Simulation summary

When KHf<sub>3</sub>Bi<sub>5</sub> (R3m, No. 160) is calculated with r2SCAN+rVV10, the V/N is 34 Å^3/atom.

We ran r2SCAN+rVV10 on PbSn<sub>2</sub>SeI<sub>4</sub> (I4/mcm, No. 140) and found that its V/N is 33 Å^3/atom.

When Cu<sub>4</sub>TiS<sub>4</sub> (I-42m, No. 121) is calculated with r2SCAN+rVV10, the V/N is 17 Å^3/atom.

We ran r2SCAN+rVV10 on (H<sub>3</sub>O)ReO<sub>4</sub> (P4<sub>1</sub>, No. 76) and found that its V/N is 11 Å^3/atom.

We ran r2SCAN+rVV10 on Ba<sub>2</sub>LaCl<sub>7</sub> (C2/c, No. 15) and found that its V/N is 27 Å^3/atom.

When ScBe2C2 (P-3m1) is calculated with r²SCAN, the V/N is 9 Å^3/atom.

When BaTb<sub>2</sub>MgO<sub>5</sub> (Pnma, No. 62) is calculated with r²SCAN, the V/N is 14 Å^3/atom.

We ran r²SCAN on KBa4B3P6 (Im-3m) and found that its V/N is 31 Å^3/atom.

When Rb<sub>2</sub>HfBr<sub>6</sub> (I4/m, No. 87) is calculated with r2SCAN+rVV10, the V/N is 33 Å^3/atom.

We ran r2SCAN+rVV10 on SnRuSe (Pmn2<sub>1</sub>, No. 31) and found that its V/N is 19 Å^3/atom.

We ran r²SCAN on Hf<sub>2</sub>Ni<sub>2</sub>GaBi (P-4m2, No. 115) (spin-paired calculation) and found that its V/N is 18 Å^3/atom.

When Ti<sub>2</sub>AsN (P6<sub>3</sub>/mmc, No. 194) is calculated with r²SCAN, the V/N is 13 Å^3/atom.

As measured, NaCoF3 (Pnma) has a volume of 11.83 Å³/atom (293 K, diffraction). We ran r2SCAN+U on NaCoF<sub>3</sub> (Cmcm, No. 63) and found that its V/N is 11 Å^3/atom.

We ran r²SCAN on SnSbSeF<sub>3</sub> (P1, No. 1) and found that its V/N is 22 Å^3/atom.

Experiment gives Rb2AgVS4 (Fddd) a volume of 28.16 Å³/atom (diffraction). When Rb2AgVS4 (Fddd) is calculated with r2SCAN+rVV10, the V/N is 27 Å^3/atom.

We ran r²SCAN on W<sub>3</sub>IrPt<sub>2</sub> (P-6m2, No. 187) and found that its V/N is 15 Å^3/atom.

We ran r2SCAN+rVV10 on Bi<sub>3</sub>InS<sub>6</sub> (R3m, No. 160) and found that its V/N is 25 Å^3/atom.

When KAsH<sub>2</sub> (P2<sub>1</sub>/m, No. 11) is calculated with r2SCAN+rVV10, the V/N is 21 Å^3/atom.

When CaSnS<sub>2</sub> (R-3m, No. 166) is calculated with r2SCAN+rVV10, the V/N is 24 Å^3/atom.

We ran r2SCAN+rVV10 on NaCaBiSe<sub>3</sub> (C2/m, No. 12) and found that its V/N is 26 Å^3/atom.

When CaPd<sub>2</sub>As<sub>2</sub> (I4/mmm, No. 139) is calculated with r²SCAN, the V/N is 19 Å^3/atom.

We ran rev-vdW-DF2 on CdI2-type TiBr<sub>2</sub> and found that its V/N is 24 Å^3/atom.

When Ga<sub>2</sub>Te<sub>3</sub> (Imm2, No. 44) is calculated with r2SCAN+rVV10, the V/N is 31 Å^3/atom.

We ran r2SCAN+rVV10 on SrBiI (Imm2, No. 44) and found that its V/N is 35 Å^3/atom.

We ran r²SCAN on ErSc<sub>3</sub>O<sub>6</sub> (I2<sub>1</sub>2<sub>1</sub>2<sub>1</sub>, No. 24) (spin-paired calculation) and found that its V/N is 12 Å^3/atom.

When NaHSe (R3m, No. 160) is calculated with r2SCAN+rVV10, the V/N is 19 Å^3/atom.

When Ca<sub>2</sub>ZrTiO<sub>6</sub> (R3, No. 146) is calculated with r²SCAN, the V/N is 13 Å^3/atom.

We ran r2SCAN+rVV10 on CsK2Au3Bi2 (R-3m) and found that its V/N is 32 Å^3/atom.

We ran r2SCAN+rVV10 on RbOs<sub>2</sub>O<sub>8</sub>Br (P6<sub>3</sub>/mmc, No. 194) and found that its V/N is 22 Å^3/atom.

We ran r²SCAN on Zn<sub>14</sub>I<sub>2</sub>O<sub>21</sub> (P-31m, No. 162) and found that its V/N is 11 Å^3/atom.

When Li<sub>3</sub>NbS<sub>4</sub> (I-42m, No. 121) is calculated with r²SCAN, the V/N is 22 Å^3/atom.

When orthorhombic SrCuO<sub>2</sub> is calculated with GGA-PBE, the V/N is 15 Å^3/atom.